Calculated properties

| compound | symmetry | method | result | observed |
|---|---|---|---|---|
| nickel tellurite (NiTeO3) | Pnma | r2SCAN+U | largest atomic moment 1.70 μB; magnetisation 0.00 T; lead of parallel spins over the best other order -24 meV per magnetic atom | ordered moment = 1.88 μB (for Ni, along b, 2.5 K, neutron powder diffraction) |
| tin sesquioxide (Sn2O3) | R-3 | G0W0 with spin-orbit coupling | theoretical band gap 4.3 eV | - |